DFT results

r2SCAN predicts that ScWN3 in R3c, rhombohedral has a calculated band gap of 1.79 eV. HSE06 gives TiO2 in Pbcn a calculated band gap of 3.54 eV. As measured, TiO2 (anatase, I41/amd) has a band gap of 3.2 eV. r2SCAN predicts that BaSrCaH4Cl2 in I4mm, tetragonal has a shear modulus of 25 GPa and a Young's modulus of 62 GPa. r2SCAN+rVV10 gives the (0001) TlSnNb2S4 surface in P-6m2, hexagonal a work function of 3.04 eV. r2SCAN predicts that TeSeO4 in Pmc21 has a shear modulus of 11 GPa and a Young's modulus of 28 GPa. r2SCAN predicts that Li9W11N20 in C2/m, monoclinic has a density of 10.38 g/cm³, an energy above competing phases of 16 meV/atom, a cohesive energy of 5.73 eV/atom and a states at Fermi level of 0.24 per eV per atom. HSE06 predicts that K3AuO2 in Ibam, orthorhombic has a calculated least direct gap of 3.53 eV and a calculated band gap with spin-orbit coupling of 3.42 eV. HSE06 predicts that hexagonal Dy(OH)3 (remark: 4f levels left out) has a calculated least direct gap of 5.54 eV. r2SCAN gives Cs2HfTe3 in Cmcm a density of 5.03 g/cm³, an energy above competing phases of -22 meV/atom and a cohesive energy of 3.68 eV/atom. DD-r2SCANH with spin-orbit coupling predicts that AgZn7Al7GeP8S8 in R3m, rhombohedral has a calculated band gap of 1.86 eV. HSE06 predicts that NaAlSiO4 in I-4, tetragonal has a calculated least direct gap of 6.77 eV. r2SCAN gives the (100) CdIr2Se4 surface in Fd-3m, cubic (remark: may be polar) a surface energy of 0.93 J/m2. r2SCAN gives the (001) Co2GaSb surface in C2/m, monoclinic (remark: on (001), next to Co) a barrier to splitting gaseous CH4 in r2SCAN of 0.02 eV, a barrier to splitting adsorbed CH4 in r2SCAN of 0.57 eV, a transition-state energy for splitting CH4 in r2SCAN of 0.02 eV and an energy of CH4's fragments side by side in r2SCAN of -0.45 eV. r2SCAN gives SrPdO3 in Pnma, orthorhombic a volume of 12.4 Å³/atom. r2SCAN gives TlSmMo2O8 in P4/nnc, tetragonal (remark: 4f moments left out) a net moment of 0.00 μB/atom. r2SCAN gives the (001) TlCuMg17Cd5S24 surface in P1, triclinic a surface energy of 0.59 J/m2. r2SCAN gives CsTh6Al7Ge2Si9 in P-6m2 a mean surface energy of the equilibrium shape of 0.64 J/m², a share of the equilibrium shape on its main form of face of 52 %, a flatness of the equilibrium shape of 2.27, an elongation of the equilibrium shape of 1, a sphericity of the equilibrium shape of 0.81 and a formation energy of a 5 nm particle of -0.351 eV per atom. r2SCAN gives Ag3As2O7 in C2/c a bulk modulus of 47 GPa. r2SCAN gives CoFe3N4 in P-43m, cubic a shear modulus of 55 GPa and a Young's modulus of 149 GPa. r2SCAN+U predicts that NiFe5O9 in P-1, triclinic has a shear modulus of 87 GPa and a Young's modulus of 229 GPa. r2SCAN+rVV10 predicts that AlSeF7 in P-1, triclinic has an energy of formation of -2.75 eV/atom. r2SCAN predicts that L10 CoPt has a volume of 13.4 Å³/atom. When CoPt (P4/mmm) is measured, the volume is 13.34 Å³/atom (diffraction). the study of doping limits (r2SCAN, against HSE06's band edges) gives KAlSe2 in I4/mcm, tetragonal a p-type doping limit above the valence-band top of -0.31 eV and a n-type doping limit below the conduction-band bottom of 1.49 eV. RPBE gives the (0001) In3Te2 surface in P-3m1, trigonal an adsorption energy of CO by RPBE of -0.01 eV, an adsorption energy of COOH by RPBE of 0.88 eV and an adsorption energy of CO less that of COOH by RPBE of -0.89 eV.